First-principles data

PBEsol gives TaNbO<sub>5</sub> (space group Pm) (at 5 GPa) a cell volume per atom of 13 Å³ per atom.
SevenNet-l3i5 (machine-learned potential) predicts that Cu<sub>4</sub>Ag<sub>3</sub>Sn<sub>3</sub> (space group P3m1) (-4.5% biaxial strain in the (0001) plane) has a cell volume per atom of 19 Å³ per atom.
PBEsol predicts that SnInO4 (space group I-4m2) has a cell volume per atom of 14 Å³ per atom.
PET-OMat-S+D3(BJ) (machine-learned potential) predicts that C<sub>14</sub>H<sub>8</sub>Se<sub>2</sub> (space group Pbca) (at 4 GPa) (remark: doubtful: it relaxed to a cell whose proportions differ from the given one's by over 8%) has a cell volume per atom of 9 Å³ per atom. Experiment gives C14H8Se2 (Pbca) at ambient pressure a volume of 11.95 Å³/atom (293 K, diffraction).
r2SCAN predicts that Na<sub>2</sub>ZrSeO<sub>6</sub> (space group R-3) (-1% biaxial strain in the (0001) plane) has a cell volume per atom of 11 Å³ per atom.
PBEsol gives LaSeO (space group Cmce) a cell volume per atom of 20 Å³ per atom.
PBEsol predicts that Mo<sub>3</sub>Rh (space group Pm-3n) has a cell volume per atom of 15 Å³ per atom.
PET-MAD-S 1.6 (machine-learned potential) predicts that Sc<sub>3</sub>NiZn<sub>2</sub> (space group P-3m1) (at 3 GPa) has a cell volume per atom of 17 Å³ per atom.
MACE-MPA-0 (machine-learned potential) predicts that Sr3B2O6 (space group R-3c) has a cell volume per atom of 14 Å³ per atom. When it is measured, the volume is 13.48 Å³/atom (diffraction).
HSE06 gives LaAlP<sub>2</sub>O<sub>6</sub> (space group R-3m) (at 15 GPa) a cell volume per atom of 10 Å³ per atom.
r2SCAN predicts that Ta7Cu6 (space group R-3m) (+1% biaxial strain in the (0001) plane) has a cell volume per atom of 15 Å³ per atom.
PET-OMat-S (machine-learned potential) predicts that Cr<sub>2</sub>TaMoC<sub>4</sub> (space group Pmm2) (Pmm2 order with 67% unlike pairs) has a cell volume per atom of 10 Å³ per atom.